Calculated properties

| crystal | space group | case | experiment | functional | remark | result |
|---|---|---|---|---|---|---|
| tetragonal AsMg4Pt2 | P4/mmm | no spin | - | DFT-r2SCAN | - | calculated density 7.36 g/cm^3; E_coh 3.76 eV per atom; DOS at E_F 0.31 per eV per atom |
| trigonal CCl2Ti2 | P-3m1 | - | - | r2SCAN+rVV10 | - | E_f -1.7 eV per atom |
| hexagonal HfInPt2 | P63/mmc | - | - | DFT-r2SCAN | - | E_f -0.8 eV per atom |
| rhombohedral BiSe3Tl3 | R3m | - | - | r2SCAN+rVV10 | - | calculated density 8.25 g/cm^3; energy relative to competing phases 59 meV/atom; E_coh 2.95 eV per atom |
| tetragonal AcBa2BiO6 | I4/m | - | - | DFT-HSE06 | - | calculated energy gap 3.4 eV |
| trigonal CuLuSe2 | P3m1 | - | CuLuSe2 (trigonal, P-3): density 7.35 g/cm³ (X-ray) | r2SCAN+rVV10 | - | calculated density 7.52 g/cm^3; energy relative to competing phases 14 meV/atom; E_coh 4.88 eV per atom |
| monoclinic FMnO | P21/c | - | - | r2SCAN+rVV10 | - | calculated density 4.47 g/cm^3; energy relative to competing phases 44 meV/atom; E_coh 4.85 eV per atom |
| rhombohedral B4H3Zr3 | R-3m | - | - | DFT-PBE | - | bulk modulus B_0 209 GPa |
| trigonal FeHf2P2 | P-3m1 | - | - | r2SCAN+rVV10 | - | magnetic moment per atom 0.0 Bohr magnetons per atom |
| triclinic lithium iron phosphate hydroxide | P-1 | - | density 3.29 g/cm³ (tavorite, measured specific gravity) | r2SCAN+U | - | calculated density 3.31 g/cm^3; energy relative to competing phases -16 meV/atom |
| tetragonal stannic fluoride | I4/mmm | - | density 4.78 g/cm³ (292 K), cohesive energy 3.69 eV per atom (heats of formation) | DFT-PBE | - | calculated density 4.24 g/cm^3; E_coh 3.92 eV per atom |
| Li3MoBr6 | P-62m | - | - | DFT-r2SCAN | - | calculated density 4.07 g/cm^3; energy relative to competing phases 23 meV/atom; E_coh 3.18 eV per atom |
| orthorhombic B5ReRu4 | Amm2 | - | - | DFT-r2SCAN | - | calculated density 10.51 g/cm^3; energy relative to competing phases 43 meV/atom; E_coh 6.68 eV per atom; DOS at E_F 0.35 per eV per atom |
| hexagonal Ca3MnN3 | P63/m | - | - | DFT-r2SCAN | - | maximum local magnetic moment 1.56 μB; saturation magnetisation μ_0M_s 0.00 T; FM stabilisation energy against the most favourable competing order -14 meV per magnetic atom |
| orthorhombic CsF7HfMn | Amm2 | - | - | r2SCAN+U | - | calculated density 5.24 g/cm^3; energy relative to competing phases 39 meV/atom |
| rhombohedral potassium hexafluorophosphate | R-3 | - | - | DFT-HSE06 | - | calculated minimum vertical gap between the valence and conduction bands 10.29 eV |
| monoclinic beryllium polyphosphate | C2/c | - | - | DD-r2SCANH | - | DD-r²SCANH E_g(min. direct) − E_g(fundamental) 0.00 eV |
| orthorhombic B4MnY | Cmmm | double counting: fixed, kelvin: 600 | - | PBEsol+DMFT at 600 K with a fixed double counting | - | proportion of states on the magnetic ions at the poorer edge of the DMFT band gap, defined as 0 if the gap is absent or set by a broad band 0.0 % |
| Ta2Ni3Si | P63/mmc | - | - | DFT-PBE | - | volume 13 Å3/atom |
| rhombohedral NaO12P3Sn4 | R3c | - | - | DFT-r2SCAN | - | E_f -2.1 eV per atom |
| monoclinic AsAu2NaP2 | C2/c | - | - | r2SCAN+rVV10 | - | bulk modulus B_0 62 GPa |
| tetragonal Fe2Ge2Th | I4/mmm | - | - | DFT-r2SCAN | - | volume 18 Å3/atom |
| triclinic Cl2ITi | P-1 | - | - | r2SCAN+U | - | calculated density 3.23 g/cm^3; energy relative to competing phases 4 meV/atom |
| triclinic Ag2Cl5Pd | P-1 | - | - | DFT-r2SCAN | - | calculated energy gap 0.5 eV |
| monoclinic F4FeLi2 | C2/m | - | - | r2SCAN+U | the magnetic order is undecided | magnetic moment per atom 0.6 Bohr magnetons per atom |
| trigonal dicesium chromate | P-3m1 | - | - | DFT-r2SCAN | - | calculated minimum vertical gap between the valence and conduction bands 3.47 eV |
| Ag2PS3 | P-31m | - | Ag2PS3 (P212121): volume 20.21 Å³/atom (diffraction) | r2SCAN+D4 | - | volume 22 Å3/atom |
| NaMnTiBr6 | P312 | - | - | r2SCAN+U+rVV10 | the magnetic order is undecided | magnetic moment per atom 0.0 Bohr magnetons per atom |
| monoclinic BrF5Pb3 | P21/m | - | - | DFT-PBE | - | calculated density 7.33 g/cm^3; energy relative to competing phases 19 meV/atom; E_coh 3.89 eV per atom |
| Te4O11F2 | C2 | - | - | DFT-r2SCAN | - | direction-averaged CLTE at 300 K (full QHA with r2SCAN) 7.6 ppm/°C; r²SCAN fraction of the positive part of CTE(300 K) compensated by modes with γ_i < 0 0.0 % |
| triclinic Co3Li3O12Te2 | P-1 | - | - | r2SCAN+rVV10 | - | calculated density 5.58 g/cm^3; energy relative to competing phases 29 meV/atom; E_coh 4.46 eV per atom |
| YAH (yttrium monoaluminate) | - | - | YAlO3 (perovskite, Pnma): formation enthalpy -1813.4 kJ/mol (298 K) | DFT-r2SCAN | - | E_f -3.5 eV per atom |